Computed values

Within r2SCAN+U+rVV10, RbCu2ZrCl8 [P-1] is found to have a modulus of the copper nuclear quadrupole coupling e²Qq/h of 36.1 MHz, a highest nuclear quadrupole resonance frequency of copper of 18.5 MHz, a V_zz(Zr) of -7.96 ×10²¹ V/m², a η_Q(Zr) of 0.25, a modulus of the zirconium nuclear quadrupole coupling e²Qq/h of 33.9 MHz and a highest nuclear quadrupole resonance frequency of zirconium of 10.0 MHz. Within r2SCAN+U, SrNi3Pd4O12 [Im-3] is found to have a ρ of 6.88 g cm⁻³. Ti2NiSb [P21/m] was studied in DFT-r2SCAN, where its average Bader charge of Ti equals 1.31 e, its average Bader charge of Ni equals -1.39 e and its average Bader charge of Sb equals -1.23 e. Within DFT-r2SCAN, the titanium aluminum silicide Ti4AlSi7 [I-4m2, No. 119] is found to have an ε_2 at 0.5 eV excluding the intraband (Drude) term of 29, an ε_2 at 0.75 eV excluding the intraband (Drude) term of 33, an ε_2 at 1 eV excluding the intraband (Drude) term of 34, an ε_2 at 1.25 eV excluding the intraband (Drude) term of 33, an ε_2 at 1.5 eV excluding the intraband (Drude) term of 22 and an ε_2 at 2 eV excluding the intraband (Drude) term of 28. Ta2Co3Au2 intermetallic [R-3m, No. 166] was studied in DFT-r2SCAN, where its unscreened free-carrier plasma energy ħω_p equals 3.01 eV, its smallest eigenvalue of the unscreened plasma frequency tensor equals 2.87 eV, its lowest plasmon energy equals 11.36 eV, its solar absorptance at zero transmittance equals 44 %, its T_vis of a 10 nm film equals 22 % and its hyperbolic bandwidth equals 0.00 eV. Within DFT-r2SCAN, ZrRu5Ga4 [P4/mmm] is found to have an ω_p of 5.36 eV, a root-mean-square Fermi velocity of 4.96 ×10⁵ m/s, a bulk resistivity × electron mean free path of 9.93 ×10⁻¹⁶ Ω m², a minimum plasma frequency of 3.82 eV, a Drude plasma energy (maximum over directions) of 5.98 eV and a ρ × λ (best axis) of 8.13 ×10⁻¹⁶ Ω m². the cesium iron fluoride CsFeF4 [P4/nmm, No. 129] was studied in r2SCAN+U, where its splitting between the top valence band and the next same-spin band equals 0.00 eV. Ba2Ag4GaSn3 intermetallic [P-4m2, No. 115] was studied in DFT-r2SCAN, where its partial DOS of Ba 5d states at E_F per eV and Ba atom equals 0.55, its partial DOS of Ag 4d states at E_F per eV and Ag atom equals 0.080, its partial DOS of Ga 4s states at E_F per eV and Ga atom equals 0.10, its partial DOS of Ga 4p states at E_F per eV and Ga atom equals 0.61, its partial DOS of Sn 5s states at E_F per eV and Sn atom equals 0.038 and its partial DOS of Sn 5p states at E_F per eV and Sn atom equals 0.70. Zr4PTe5 [C2/m, No. 12] was studied in r2SCAN+rVV10, where its density of states at the Fermi level equals 0.31 per eV per atom. the rubidium promethium hafnium selenide Rb2Pm2HfSe6 [C2/m, No. 12] was studied in r2SCAN+rVV10, where its enthalpy of formation equals -1.88 eV/atom. SiAsS3 [C2/m, No. 12] was studied in r2SCAN+rVV10 shifted to the HSE06 gap, where its calculated absorption onset relative to the band gap equals 0.21 eV, its optical absorption edge at 10 μm⁻¹ (direct transitions only) equals 2.88 eV, its direct absorption coefficient at 589 nm equals 0.00 per μm and its ideal solar conversion efficiency of a 0.5 micron thick PV cell without phonon-assisted absorption equals 10.2 %. CuInHfTe2Se [Cmcm, No. 63] was studied in r2SCAN+rVV10, where its elastic constant C11 equals 88.8 GPa, its elastic constant C12 equals 26.0 GPa, its elastic constant C13 equals 13.9 GPa, its elastic constant C22 equals 59.6 GPa, its elastic constant C23 equals 16.9 GPa and its elastic constant C33 equals 115 GPa. Cd2P3Cl [C2/c, No. 15] was studied in DFT-r2SCAN, where its mean Cd Bader volume equals 20.3 Å3, its mean P Bader volume equals 21.7 Å3 and its mean Cl Bader volume equals 30.2 Å3. HfTa3V8 intermetallic [P3m1, No. 156] was studied in DFT-r2SCAN, where its Fermi-level density of states g(E_F) in the presence of SOC equals 1.15 per eV per atom and its cohesive energy including spin-orbit coupling equals 5.56 eV/atom. Within r2SCAN+U, the magnesium tantalum vanadium oxide Mg2TaVO6 [P21/m, No. 11] is found to have an avg. spin mag. moment per V (own + induced) of 2 μ_B. TaGa3 intermetallic [Imm2, No. 44] was studied in DFT-r2SCAN, where its partial DOS of Ta 5d states at E_F per eV and Ta atom equals 0.80, its partial DOS of Ga 4s states at E_F per eV and Ga atom equals 0.060 and its partial DOS of Ga 4p states at E_F per eV and Ga atom equals 0.18. the calcium lutetium fluoride CaLuF5 [C2/c, No. 15] was studied in DFT-r2SCAN, where its atomic volume equals 12.2 Å3/atom. the calcium palladium indium oxide Ca2PdInO6 [P21/c, No. 14] was studied in DFT-r2SCAN, where its atomic volume equals 12.2 Å3/atom. Experimentally, Cu2O (Pn-3m) has a volume of 12.96 Å³/atom (diffraction). Within DFT-r2SCAN, copper(I) oxide [Imma, No. 74] is found to have an atomic volume of 13.0 Å3/atom. C24H22I6S6 [P-1, No. 2] was studied in r2SCAN+rVV10, where its splitting of the top two valence bands equals 0.07 eV. CeCrP2N6 [C2/c] was studied in DFT-r2SCAN, where its ω_p equals 0.74 eV, its root-mean-square Fermi velocity equals 1.09 ×10⁵ m/s, its bulk resistivity × electron mean free path equals 105 ×10⁻¹⁶ Ω m², its minimum plasma frequency equals 0.60 eV, its Drude plasma energy (maximum over directions) equals 0.95 eV and its ρ × λ (best axis) equals 69.2 ×10⁻¹⁶ Ω m². BaMoOF4 [Pbcm] was studied in r2SCAN+U, where its shortest Mo–O distance equals 1.91 Å, its shortest Mo–F distance equals 2.00 Å and its shortest Ba–F distance equals 2.56 Å. Within DFT-r2SCAN, Hf5Ni2Pt intermetallic [Ibam, No. 72] is found to have a hyperbolic bandwidth of 0.00 eV and an average interband contribution to Im(ε) in the 800–2500 nm range of 48. BaCa2LaPd intermetallic [P4/mmm, No. 123] was studied in DFT-r2SCAN, where its partial DOS of Ba 5d states at E_F per eV and Ba atom equals 1.05, its partial DOS of Ca 3d states at E_F per eV and Ca atom equals 0.35, its partial DOS of La 5d states at E_F per eV and La atom equals 0.83, its partial DOS of La 4f states at E_F per eV and La atom equals 0.088 and its partial DOS of Pd 4d states at E_F per eV and Pd atom equals 0.064. Within r2SCAN+U+rVV10, NaCrBr4 [C2/m] is found to have an enthalpy of formation of -1.21 eV/atom. Within r2SCAN+rVV10, the cesium lead bromide Cs3Pb2Br9 [P-3m1, No. 164] is found to have an average Bader charge of Cs of 0.87 e, an average Bader charge of Pb of 1.26 e and an average Bader charge of Br of -0.57 e. the potassium plutonium tin bromide KPu2SnBr8 [P2/m, No. 10] was studied in r2SCAN+rVV10, where its enthalpy of formation equals -1.62 eV/atom. C4H20FO4P [I41/a, No. 88] was studied in r2SCAN+rVV10, where its energy above hull (E_hull) equals 52 meV/atom, its atomization energy per atom equals 3.79 eV/atom and its ρ equals 1.33 g cm⁻³. Within r2SCAN+SOC, YFeGe3 [I4mm] is found to have a magnetic anisotropy constant K of -0.24 MJ/m³, a MAE of -0.13 meV per magnetic atom and a magnetization due to electron spin of 0.07 T. Within DFT-r2SCAN, Ce2CmN3 [Immm] is found to have a 5d orbital population per Ce atom (occupied states) of 1.6, an occupied Ce 5d band centre relative to E_F of -2.83 eV, a 4f orbital population per Ce atom (occupied states) of 1.0, an occupied Ce 4f band centre relative to E_F of -0.94 eV, a number of electrons in occupied 6d states per curium atom of 1.5 and a centre of gravity of the filled curium 6d states with respect to the Fermi energy of -2.72 eV. K3CdZn2F9 [P-3m1] was studied in r2SCAN shifted to the HSE06 gap, where its static index of refraction (electronic only) equals 1.47, its high-frequency dielectric constant equals 2.17, its index of refraction n for 589 nm light equals 1.48, its Δn(λ → ∞) equals 0.001, its optical anisotropy Δn (589 nm) equals 0.001 and its constringence equals 87. half-Heusler ScPdSb was studied in DFT-r2SCAN, where its average Bader charge of Sc equals 1.63 e, its average Bader charge of Pd equals -1.14 e and its average Bader charge of Sb equals -0.49 e.